Simulation summary

When Zn₃Ir₄Te₉ [R3] is calculated with HSE06, the calculated VBM–CBM gap is 0.63 eV.
When RhPt₄Ga₃ [Pbam] is calculated with PBE, the shear modulus μ is 62.4 GPa and the modulus of elasticity in tension is 169 GPa.
When Cs₂ZrSe₃ [Cmcm] is calculated with r2SCAN, the enthalpy of formation is -1.64 eV per atom.
When alpha-Gd₂S₃ is calculated with PBE, the V/N is 22.3 Å3/atom. Experiment gives Gd2S3 (Pnma) a volume of 22.06 Å³/atom (293 K, diffraction).